{"formula": "BN", "sg": "P6₃/mmc, #194", "case": "+0.5% biaxial strain in the (0001) plane", "xc": "HSE06@PBE", "computed electronic band gap [eV]": 4.84, "observed": "unstrained BN (hexagonal, P63/mmc): band gap 6.4 eV (approximate)"}
{"formula": "TiBaS₃", "sg": "P4mm, #99", "xc": "HSE03", "computed electronic band gap [eV]": 0.15, "observed": "TiBaS3 (quasi-1D hexagonal, P63cm): band gap 0.28 eV (optical absorption)"}
{"formula": "SnTiS₄", "sg": "P2/m, #10", "case": "on the lattice of HfSnS4", "xc": "r2SCAN+rVV10", "computed electronic band gap [eV]": 0.00}
{"formula": "1T-SnSe₂", "sg": "P3̄m1, #164", "case": "+2.4% biaxial strain in the (0001) plane, other dimensions held", "xc": "GW (G0W0 from PBE)", "computed electronic band gap [eV]": 0.72, "observed": "unstrained SnSe2 (P-3m1): band gap 1.2 eV (300 K, optical absorption)"}